Compound; Space group; Theory; Volume [Å³/atom]; expt.
PbSe4; P21; r²SCAN+rVV10; 28; -
B2 CoGa; Pm3̄m, No. 221; DFT-r2SCAN; 12; volume 11.98 Å³/atom (diffraction)
orthorhombic AgAlTe₃; Pnma, No. 62; DFT-r2SCAN; 31; -
rhombohedral CaCu₂Al; R3̄m, No. 166; DFT-r2SCAN; 19; -